Calculated properties

Crystal & Space group & Method & Bulk modulus K [GPa] & expt. \\
\hline
SbAsTe2Se & C2/m & r2SCAN+rVV10 & 28 & - \\
lanthanum iron germanide (La2FeGe4) & Amm2 & r²SCAN & 75 & - \\
LaNb3Te3O18 & P-3m1 & GGA-PBEsol & 104 & - \\
Ti4ON3 & Pm-3m & r²SCAN & 284 & - \\
Rb3SeS2 & Pbam & r2SCAN+rVV10 & 21 & - \\
V3O5 (trivanadium pentoxide) & Cmc21 & r2SCAN+U & 193 & V3O5 (phase not stated): bulk modulus 269 GPa (single crystal, isothermal, linear P-V fit to 5.5 GPa, static compression) \\
cesium mercury sulfide (Cs2HgS2) & C2/m & r2SCAN+rVV10 & 13 & - \\
V-Pd-Pt compound V2Pd2Pt & Immm & r²SCAN & 190 & - \\
ramsdellite MnO2 & Pnma & r²SCAN & 154 & MnO2 (pyrolusite, P42/mnm): bulk modulus 260 GPa (isothermal) \\
Mn3Sc4In6Al11O36 & P321 & r²SCAN & 205 & - \\
Fe9(OH)27·5H2O & P1 & r2SCAN+U+rVV10 & 35 & - \\
yttrium copper oxide (YCuO3) & Pnma & r2SCAN+U & 141 & - \\
KSr5Ti4V2N12 & P4mm & r²SCAN & 124 & - \\
cerium yttrium protactinium oxide (Ce2YPaO8) & I-4m2 & r²SCAN & 200 & - \\
NiPd3Cu2 & P-3m1 & GGA-PBEsol & 193 & - \\
iron ruthenium oxide (FeRuO4) & Cmmm & r²SCAN & 197 & - \\
Tl6Ba6Hf4IrTa7O36 & R-3m & r²SCAN & 165 & - \\
Ni-Pt-Ga compound Ni6PtGa & P4/mmm & GGA-PBEsol & 218 & - \\
Zr4TaW2Tc3C5 & P4/mmm & r²SCAN & 270 & - \\
samarium zirconium germanide (Sm2Zr3Ge4) & P21/c & r²SCAN & 106 & - \\
titanium iron cobalt silicide (TiFeCoSi) & Fm-3m & r²SCAN & 211 & - \\
Ca6HgO8 & Fm-3m & r²SCAN & 102 & - \\
chromium manganese gallium carbide (Cr2MnGaC) & P4/mmm & r²SCAN & 117 & - \\
tungsten rhenium nitride (WReN2) & P63/mmc & r²SCAN & 385 & - \\
Ni2Pd6B & Pmmm & GGA-PBEsol & 201 & - \\
Mo2OF4 & Cc & r2SCAN+U & 76 & - \\
InGe5N7 & F-43m & r²SCAN & 173 & - \\
zinc manganese tungsten oxide (ZnMn2WO6) & R3 & r2SCAN+U+rVV10 & 146 & - \\
Ta2TcO7 & I-4m2 & r²SCAN & 223 & - \\
Ti7Mn4Co4Ga & P-43m & r²SCAN & 199 & - \\
cesium indium oxide (CsInO2) & I-42d & r²SCAN & 49 & - \\
wurtzite copper(I) iodide & P63mc & r²SCAN & 43 & CuI (F-43m): bulk modulus 36.6 GPa (powder, high-pressure neutron diffraction) \\